Computed values

BeMnO2 (I-42d) by DFT (PBEsol) (remark: not the ground state) => magnetic moment 1.25 μB per atom
FeO6Sr2W (Fm-3m), AFM, alternating (111) planes by BEEF-vdW => magnetic moment 0.00 μB per atom
Au7CoSi2 (I4/mmm), using the CoPt7Si2 cell parameters by DFT (PBEsol) => magnetic moment 0.17 μB per atom
Co2NiSi2 (P3m1), on the lattice of Pd2NiSi2 by OFR2 => magnetic moment 0.25 μB per atom
UIrGe2 (Immm) by DFT-LDA => magnetic moment 0.42 μB per atom
Ba3Ni2O6 (I4/mmm), biaxial ε_∥ = -1.6%, (100) plane by DFT (PBEsol) => magnetic moment 0.12 μB per atom
Ti2FeCu9 (P4/mmm) by optB88-vdW (remark: doubtful) => magnetic moment 0.38 μB per atom
Cu2S5Sr2U (C2/m) by r2SCAN meta-GGA => magnetic moment 0.20 μB per atom
CoCu4Ru3 (Amm2), using the Ru3Rh4Co cell parameters by r2SCAN meta-GGA => magnetic moment 0.89 μB per atom
AlCrPt2 (P4/mmm), using the CrPt2Ga cell parameters by AM05 => magnetic moment 0.00 μB per atom
Ba2MoO6W (Fm-3m) by WC => magnetic moment 0.14 μB per atom
AgFeNi3 (Cmcm) by MGGAC => magnetic moment 1.01 μB per atom
CoFe2 (P-3m1), biaxial ε_∥ = +2.4%, (0001) plane by r2SCAN meta-GGA => magnetic moment 2.47 μB per atom
AlFe2Mn (P4/mmm), using the MnFe2Ga cell parameters by HSE06 hybrid DFT => magnetic moment 2.39 μB per atom [expt.: unstrained AlFe2Mn (Fm-3m): saturation moment per atom 0.395 μB (magnetization)]
Al8Fe4Zr (I4/mmm), under 5 GPa pressure by WC => magnetic moment 0.35 μB per atom
CaMnPH (P63mc) by r2SCAN meta-GGA (remark: not the ground state) => magnetic moment 1.12 μB per atom